1. C15H7Cl2N4O2 in P21/c: r2SCAN+D3(BJ) lattice constant a 6.659 Å, lattice constant b 10.06 Å, lattice constant c 20.81 Å, density 1.694 g/cm³, mean distance to the nearest neighbour 1.218 Å, β of the conventional cell 103.4 °; vs measured: a = 6.872 Å (single crystal, 293 K, single-crystal X-ray diffraction, on the paper's own axes)
2. tetrataenite (FeNi), P = 2 GPa: SevenNet-0 (machine-learned potential) volume 11.1 Å³ per atom; vs measured: FeNi (P4/mmm) at ambient pressure: volume = 11.49 Å³/atom (diffraction)
3. NiNO2F6 in Cmmm, constrained to the PtNO2F6 lattice: rev-vdW-DF2 calculated band gap 0.00 eV
4. PtAu5 in P-62m: revTPSS density of states within about 0.2 eV of the Fermi level 0.333 states/eV per atom
5. ZrRhGa in Pnma: OFR2 formation energy -0.82 eV per atom
6. Zn3N2 in R-3c: vdW-DF2 volume 12.5 Å³ per atom
7. Co7Ge in Fm-3m: SevenNet-l3i5 (machine-learned potential) (remark: without LO-TO splitting) highest zone-center phonon 280 cm⁻¹
8. Y4Sb3Se in Pmm2: DFT (PBEsol) formation energy -1.28 eV per atom